Calculated properties

| formula | space group | case | experimental value | theory | remark | WF [eV] |
|---|---|---|---|---|---|---|
| yttrium tetraboride | P4/mbm | (100)-oriented surface, 14.0 Å film | YB4 (phase not stated): work function = 3.2 eV (1530 to 1890 K, Richardson value, powder cathode on Ta after conditioning, thermionic emission) | DFT (r2SCAN) | - | 3.78 |
| molybdenum monophosphide | P-6m2 | (11-20)-oriented surface, 9.7 Å film | - | DFT (r2SCAN) | - | 4.64 |
| orthorhombic nickel monogermanide | - | (010)-oriented surface, 6.9 Å film | - | DFT (PBE) | - | 4.41 |
| FeCoNi | Imm2 | (010)-oriented surface, 5.3 Å film | - | DFT (PBEsol) | - | 4.77 |
| CoTe2 | - | (010) film, about 9 Å thick, with Se for the outermost Te | - | DFT (PBEsol) | - | 5.04 |
| MnGaSn | P4/nmm | (100)-oriented surface, 10.1 Å film | - | DFT (LDA) | - | 4.70 |
| HfZrN2 | P4/mmm | (110) surface, 9.1 Å film | - | DFT (LDA) | - | 2.34 |
| diantimony tritelluride | - | P_Te (3-fold site) in a sheet, 8.33% P | - | hybrid DFT (HSE06) | doubtful | 5.27 |
| HfWO4 | P-1 | (100)-oriented surface, 15.0 Å film | - | DFT (LDA) | - | 3.71 |
| RuPdSi4 | R-3m | (11-20) surface, 8.0 Å film | - | DFT (PBE) | doubtful: the cells may differ in a second way, such as a distortion that only some of them made, so their differences needn't come from the stated change | 4.76 |
| TiAl | P-6m2 | (11-20) surface, 5.7 Å film | - | DFT (r2SCAN) | - | 3.42 |
| ordered PbS0.5Se0.5 | R-3m | (11-20)-oriented surface, 6.5 Å film | - | DFT (PBEsol) | - | 4.25 |
| Mg4Ag5Cd | P4/mmm | (110) surface, 7.1 Å film | - | DFT (PBE) | - | 4.04 |
| BaCuNiAs2 | I-4m2 | (100)-oriented surface, 4.2 Å film | - | DFT (PBE) | - | 4.41 |
| Ni2TlS2 | I4/mmm | (101)-oriented surface, 7.1 Å film | - | DFT (PBEsol) | - | 4.84 |
| ScAu2In | - | (110) film, about 7 Å thick | - | DFT (r2SCAN) | - | 4.19 |
| NiS | - | (001) film, about 14 Å thick, with Se for the outermost S | - | DFT (PBEsol) | - | 4.66 |
| RhNiAs | P4/nmm | (100)-oriented surface, 8.9 Å film | - | DFT (PBE) | - | 4.85 |
| MnP-type chromium(III) phosphide | - | (100)-oriented surface, 7.9 Å film | - | optB88-vdW | doubtful | 5.01 |
| FeCoB2 | Pmn21 | (100)-oriented surface, 4.5 Å film | - | DFT (PBEsol) | - | 5.22 |
| TiCoSi | Pnma | (100) surface, 12.1 Å film | - | DFT (PBEsol) | - | 4.87 |
| HfTa2C3 | P-3m1 | (10-10)-oriented surface, 11.1 Å film | - | DFT (PBE) | - | 4.45 |
| orthorhombic tungsten(IV) telluride | - | sheet, 1 layer | WTe2 (Pmn21): work function = 4.9 eV ((001) face, laser ARPES) | r2SCAN+rVV10 | doubtful | 4.48 |
| NiCu2 | Immm | (010)-oriented surface, 7.2 Å film | - | DFT (PBEsol) | - | 4.67 |
| ordered Ge2.5Si1.5C | R3m | (11-20)-oriented surface, 7.2 Å film | - | PBE+D3 | - | 4.75 |
| OsRuAl4 | C2/m | (110)-oriented surface, 11.8 Å film | - | DFT (r2SCAN) | - | 4.42 |
| Ag3Au | - | (111) film, about 7 Å thick | - | DFT (PBE) | - | 4.70 |
| HfSnTeSSe2 | - | sheet | - | DFT (PBE) | doubtful | 5.54 |
| PdNiGe2 | P21/m | (010)-oriented surface, 7.1 Å film | - | DFT (PBE) | - | 4.48 |
| beta-nickel monoaluminide | - | (110)-oriented surface, 8.2 Å film | work function = 4.81 eV (CsCl structure (B2), (110) face, photoemission low-energy cutoff) | DFT (r2SCAN) | - | 4.86 |
| TiTa2Si6 | C222 | (001)-oriented surface, 13.1 Å film | - | vdW-DF2 | - | 4.04 |
| In2Te3 | R-3m | sheet, 2 layers | - | PBE+D3(BJ) | - | 5.18 |